Crystal & Space group & Theory & Atomic volume [Å³ per atom] & experiment \\
\hline
Sn2ClF3 & P213 & r2SCAN & 20.0 & Sn2ClF3 (P212121): volume 20.39 Å³/atom (diffraction) \\
Na$_2$Pt$_3$Se$_4$ & Fmmm & r2SCAN+rVV10 & 22.5 & - \\
KNa(BH4)2 & P-4m2 & r2SCAN+rVV10 & 11.7 & - \\
Ta2Si2CN4 & P-6m2 & r2SCAN+rVV10 & 11.3 & - \\
CdPdF$_4$ & I4/mcm & r2SCAN & 13.1 & - \\
monoclinic CsCdSbSe3 & #9 & r2SCAN+rVV10 & 32.4 & - \\
Na$_2$Ti$_2$Sb$_2$O & I4/mmm & r2SCAN & 20.5 & volume 20.40 Å³/atom (diffraction) \\
HgPbP$_{14}$ & Pnma & r2SCAN & 22.5 & volume 21.27 Å³/atom (diffraction) \\